DFT results

MgSc4Al5 (space group P4/mmm), biaxial ε_∥ = +1.5%, (001) plane; HSE06; calculated energy band gap: 0.0 eV
MgIn2SiTeSe3 (space group Cm); AK13; hole eff. mass (directional harmonic avg.): 0.446 m0; median optical excitation energy: 4.323 eV
magnesium scandium sulfide (space group R-3m); r²SCAN+rVV10; calculated direct gap E_g,dir: 2.617 eV; vs experiment: MgSc2S4 (Fd-3m): band gap 3.0 eV (powder, 300 K, optical)
Sr2MgAg4Ga3 (space group P-4m2); PET-OMAD-S (machine-learned potential); shear modulus (VRH average): 18.24 GPa; E_VRH: 49.37 GPa; elastic stiffness constant C11: 76.36 GPa; elastic stiffness constant C12: 35.54 GPa; elastic stiffness constant C13: 52.39 GPa; elastic stiffness constant C33: 74.64 GPa
ordered Ga0.875Al0.125Te0.25Se0.75 (space group P3m1); LDA; calculated direct gap E_g,dir: 0.655 eV
PbHg6Te7 (space group R3m); PET-OMAD-S (machine-learned potential); volume: 36 Å3/atom
ordered In0.5Al0.5Sb (space group R3m), biaxial ε_∥ = +2%, (0001) plane; HSE06; calculated energy band gap: 0.8 eV
MgV2S4 (space group Fd-3m); r2SCAN; calculated energy band gap: 0.0 eV
LiAlSe2 (space group I-42d); HSE06; calculated energy band gap: 4.0 eV; vs experiment: LiAlSe2 (Pna21): band gap 3.6 eV (powder, optical band gap)
Na2IrBr5 (space group P4/mmm); r2SCAN; mass density: 4.196 g/cm^3; ⟨d_NN⟩: 2.753 Å; lattice parameter a: 7.120 Å; lattice constant c: 4.979 Å; Na-site bond length averaged over the 10 nearest neighbours: 3.544 Å
Ag2In2S3Te (space group C2); SG4; bulk modulus: 55 GPa
C4H5N3O2 (space group P1), +3% axial strain along [100] at fixed cross-section; r²SCAN+D3(BJ); hole eff. mass (directional harmonic avg.): 1.638 m0; strain energy: 0.413 meV per atom; stress along the uniaxial loading direction (positive for tension): 0.450 GPa